Simulation summary

Crystal	Symmetry	Case	experimental value	Theory	Remark	Top optical phonon [cm-1]
layered lithium cobalt dioxide	-	-	highest zone-centre phonon = 595 cm⁻¹ (rhombohedral layered, Raman spectroscopy)	PBEsol	without LO-TO splitting	586
LaNiRuGe2	P4/nmm	-	-	PET-OMat-S (machine-learned potential)	without LO-TO splitting	259
Ba2VO4	I4/mmm	-	-	r2SCAN	without LO-TO splitting	558
HfPd2In	#123	under uniaxial strain of +1.5% in the [100] direction	-	PET-OMat-S (machine-learned potential)	without LO-TO splitting	150
Ru2Cu3PtAl6	#123	-	-	PBEsol	without LO-TO splitting	409
Pt3Co3Al2	#47	-	-	PET-OMat-S (machine-learned potential)	without LO-TO splitting	328
CO2	P42/mnm	at 1 GPa	CO2 (alpha-CO2 (cubic), Pa-3): highest zone-centre phonon = 2344 cm⁻¹ (film, 65 K, infrared transmission spectroscopy)	rev-vdW-DF2	without LO-TO splitting	2333
Pt3Zn4	#166	-	-	HSE06	without LO-TO splitting	214
Ta4SnC2Te	#187	-	-	PET-MAD-S 1.6 (machine-learned potential)	without LO-TO splitting	604
ZnIn8	#139	-	-	SevenNet-l3i5 (machine-learned potential)	without LO-TO splitting	75
AgPd4NiSn2	#38	-	-	MACE-MPA-0 (machine-learned potential)	without LO-TO splitting	179
LuCu6S8	#225	-	-	PBEsol	without LO-TO splitting	332
YPd2Sn2	#129	-	-	PET-OMat-S (machine-learned potential)	without LO-TO splitting	220
LuCu5	F-43m	on the lattice of UCu5	-	PBEsol	without LO-TO splitting	324
SiCl2F3I	#64	at 1 GPa	-	PET-MAD-S 1.6+D3(BJ) (machine-learned potential)	without LO-TO splitting	1021
FeS2	Pnnm	on the lattice of FeSe2	unstrained FeS2 (pyrite, cubic, Pa-3): highest zone-centre phonon = 430 cm⁻¹ (single crystal, 300 K, micro-Raman)	r2SCAN	without LO-TO splitting	330
La4Zn3Cu	#25	-	-	PET-OMat-S (machine-learned potential)	without LO-TO splitting	160
TiVAs	#189	-	-	MACE-MPA-0 (machine-learned potential)	without LO-TO splitting	323
MgZrRhIn	#216	-	-	LDA	without LO-TO splitting	304
Pt5Al3	#65	-	-	MACE-MPA-0 (machine-learned potential)	without LO-TO splitting	360
Lu4CuIn3	#123	-	-	PET-OMat-S (machine-learned potential)	without LO-TO splitting	125
Li2Ga2SiS6	#9	-	-	PBEsol	without LO-TO splitting	576
V2Mn4GeSi	#123	-	-	PET-OMat-S (machine-learned potential)	without LO-TO splitting	345
Cu2CaGeS2Se2	#5	-	-	MACE-MPA-0 (machine-learned potential)	without LO-TO splitting	352
UIr3B2	P6/mmm	+0.5% uniaxial strain along [0001]	-	r2SCAN	doubtful; without LO-TO splitting	618
Ru2Co2Cu	#107	-	-	r2SCAN	doubtful; without LO-TO splitting	260
RhCu6Pt	#187	-	-	PBEsol	without LO-TO splitting	257
NaCuSe	#194	-	-	WC	without LO-TO splitting	226
PbGe7	P-4m2	-	-	PBEsol	without LO-TO splitting	269
Ti4PbSiC2	#187	-	-	PBEsol	without LO-TO splitting	630
Y2Pd12BiAs	#139	-	-	SevenNet-0 (machine-learned potential)	without LO-TO splitting	174
La2GeBr2	#164	-	-	PET-OMAD-S+D3(BJ) (machine-learned potential)	doubtful: it relaxed to a cell whose proportions differ from the given one's by over 8%; without LO-TO splitting	163